We ran AM05 on WZn<sub>2</sub>Ag (P4/mmm) (remark: doubtful) and found that its mean Fermi velocity is 7.808 10⁵ m/s.
We ran HSE06 on NiAl (P6<sub>3</sub>/mmc) and found that its computed band gap is 0.00 eV. Experiment gives NiAl (CsCl structure, Pm-3m) a band gap of 0 eV (metallic, no gap).
We ran HSE06 on NaIn<sub>2</sub>GaBr<sub>4</sub> (P2/m) (constrained to the NaIn<sub>2</sub>GaI<sub>4</sub> lattice) and found that its computed band gap is 2.66 eV.
We ran PET-OMAD-S (machine-learned potential) on AuPbAs (P3m1) and found that its volume is 23.9 Å³/atom.
We ran HSE06 on YTi<sub>2</sub>Rh<sub>3</sub> (P4/mmm) (remark: without LO-TO splitting) and found that its highest zone-center phonon is 312 cm-1.
We ran PBEsol on Ca2Zn2SiGa (P-6m2) and found that its density is 4.197 g/cm³, its mean distance to the nearest neighbour is 2.696 Å, its lattice constant a is 4.298 Å, its lattice constant c is 7.634 Å and its mean distance from the Ga site to its 3 nearest neighbours is 2.482 Å.
We ran HSE06 on KTlPb<sub>2</sub>Br<sub>6</sub> (R3) (remark: without LO-TO splitting) and found that its highest zone-center phonon is 145 cm-1.
We ran PBEsol on L12 MnZn3 (Pm-3m) (remark: not the ground state) and found that its volume is 13.0 Å³/atom. When it is measured, the volume is 14.38 Å³/atom (diffraction).
We ran r2SCAN on ZB GaAs (remark: without LO-TO splitting) and found that its highest zone-center phonon is 265 cm-1. When it is measured, the highest zone-centre phonon is 267.5 cm⁻¹ (zone-centre TO phonon).
We ran r2SCAN on Ca<sub>2</sub>ScAg<sub>3</sub> (P4/mmm) and found that its density of states within about 0.2 eV of the Fermi level is 0.712 states/eV per atom, its Drude plasma energy (mean over directions) is 4.967 eV, its Drude plasma energy (in the basal plane) is 5.327 eV, its Drude plasma energy (along c) is 4.155 eV, its resistivity times mean free path, ρλ (mean over directions) is 11.84 10⁻¹⁶ Ω m² and its resistivity times mean free path, ρλ (in the basal plane) is 10.70 10⁻¹⁶ Ω m².
When La3Rh2In3 (P-62m) is calculated with WC, the density of states within about 0.2 eV of the Fermi level is 0.731 states/eV per atom.
When LiRbTe (F-43m) is calculated with r²SCAN+rVV10, the formation energy is -0.94 eV/atom.